Calculated properties

We ran DFT (r2SCAN) on YWO₄ in Cmmm, No. 65 (-3% biaxial strain in the (001) plane) and found that its volume is 12.5 Å^3/atom. When LaAu₂Cu₂ in I4/mmm, No. 139 is calculated with DFT (r2SCAN), the volume is 19.8 Å^3/atom. We ran PET-MAD-S 1.6 (machine-learned potential) on YZrZn₄ in F4̄3m, No. 216 (on the lattice of YZrAl4) (remark: without LO-TO splitting) and found that its highest Γ-point phonon frequency is 211 cm-1. When Ca₃SiO in Imma, No. 74 is calculated with SCAN (remark: doubtful: it includes the strain energy of another functional's geometry), the formation energy is -1.65 eV per atom. We ran DFT (r2SCAN) on SnC in P3m1, No. 156 (+2.4% biaxial strain in the (0001) plane) (remark: without LO-TO splitting) and found that its highest Γ-point phonon frequency is 646 cm-1. When ordered Ga₀.₅Al₀.₅N in R3m, No. 160 (+1% biaxial strain in the (0001) plane) is calculated with DFT (r2SCAN), the a is 3.169 Å, the lattice constant c is 15.31 Å, the ρ is 4.666 g/cm^3, the ⟨dNN⟩ is 1.910 Å, the minimum first-shell distance around N is 1.885 Å and the d_max from N to its first coordination shell is 1.964 Å. When W₂SnS₃Se₃ in Cm, No. 8 (+1.6% biaxial strain in the (001) plane) is calculated with PET-OMat-S+D3(BJ) (machine-learned potential), the min. optical phonon freq. at Γ (imag. as negative) is 55.32 cm-1. When ordered Hf₀.₅Ti₀.₅Mo₃ in Cmmm, No. 65 is calculated with DFT (LDA), the D(E) averaged from about 0.2 eV below to about 0.2 eV above EF is 0.759 states/eV per atom. We ran HISS on ordered HgIn₀.₅Al₀.₅Br₂ in Cm, No. 8 and found that its calculated lowest direct bandgap is 1.601 eV. We ran LAK on Heusler FeCo₂Ge in Fm3̄m, No. 225 (+0.8% uniaxial strain along [111]) and found that its D(E) averaged from about 0.2 eV below to about 0.2 eV above EF is 0.146 states/eV per atom, its spin polarization ratio near the Fermi energy is 99.39 % and its max. atomic spin moment ms is 3.134 μB. When Ba₂MgO₃ in Immm, No. 71 is calculated with r²SCAN+D4, the calculated lowest direct bandgap is 2.505 eV. When NbPd₂P₂ in P3̄m1, No. 164 is calculated with DFT-PBEsol, the ρλ perpendicular to the c-axis is 12.45 10⁻¹⁶ Ω m², the out-of-plane (c-axis) ρλ product is 9.470 10⁻¹⁶ Ω m², the ν_VRH is 0.366, the longitudinal sound velocity vl (polycrystalline) is 5.625 km/s, the polycrystalline shear wave velocity is 2.585 km/s and the θD^el is 348.5 K. We ran DFT (r2SCAN) on Ti3WPt2 in P4/mmm and found that its volume is 15.7 Å^3/atom. We ran PBEsol+D3(BJ) on InSbO3 in Pna21 and found that its calculated E_gap is 2.21 eV. We ran mTASK on ordered Cd₀.₅Zn₀.₅Se₀.₇₅Te₀.₂₅ in R3m, No. 160 and found that its average electron effective mass is 0.16 m_e. When CoPtF₆ in R3̄, No. 148 (+1.6% biaxial strain in the (10-10) plane) is calculated with SevenNet-l3i5 (machine-learned potential), the E_strain is 1.354 meV atom⁻¹ and the average in-plane stress (tensile positive) is 1.011 GPa. We ran r²SCAN+D3(BJ) on ordered LiCl₀.₇₅Br₀.₂₅ in Pm3̄m, No. 221 and found that its static dielectric constant κ is 14.0. Experimentally, BP (F-43m) has a smallest direct gap of 4.25 eV (film, photo- and electroreflectance). We ran B1WC on cubic BP (+1% uniaxial strain along [110]) and found that its calculated lowest direct bandgap is 4.279 eV. Experiment gives unstrained WO3 (P21/c) a volume of 13.24 Å³/atom (diffraction). We ran DFT-PBEsol on orthorhombic WO₃ in Pbcn, No. 60 (+1% uniaxial strain along [100]) and found that its volume is 13.7 Å^3/atom. When Ta₂Ni₂Sn in Cmmm, No. 65 (on the lattice of Zr2Ni2Sn) is calculated with hybrid DFT (HSE06), the D(E) averaged from about 0.2 eV below to about 0.2 eV above EF is 0.734 states/eV per atom. We ran DFT-PBEsol on BiTlF₆ in R3̄, No. 148 (remark: without LO-TO splitting) and found that its highest Γ-point phonon frequency is 503 cm-1. When CuO in P4₂/mmc, No. 131 (+4.5% biaxial strain in the (100) plane) is calculated with vdW-DF3-opt2, the D(E) averaged from about 0.2 eV below to about 0.2 eV above EF is 0.572 states/eV per atom, the avg. Fermi velocity vF is 2.863 10⁵ m/s, the E_strain is 36.89 meV atom⁻¹ and the average in-plane stress (tensile positive) is 12.34 GPa. We ran DFT (LDA) on GaPSe₃Te in P1, No. 1 and found that its volume is 25.6 Å^3/atom. We ran DFT-PBEsol on AuAgZnIn in F4̄3m, No. 216 and found that its formation energy is -0.08 eV per atom.